Simulation summary

| formula | symmetry | method | remark | volume per atom [Å³/atom] | experiment |
|---|---|---|---|---|---|
| cubic perovskite BaIrO3 | - | PBE+D3 | - | 13 | volume 13.79 Å³/atom (diffraction) |
| Cd3As2 | I41/acd | DFT (PBE) | - | 27 | volume 25.36 Å³/atom (100 K, diffraction) |
| Na2ZnGe2S6 | Cc | RPBE | it relaxed far from the starting structure | 26 | volume 22.68 Å³/atom (293 K, diffraction) |
| tetragonal Fe2B | - | revTPSS | - | 9 | volume 9.24 Å³/atom (diffraction) |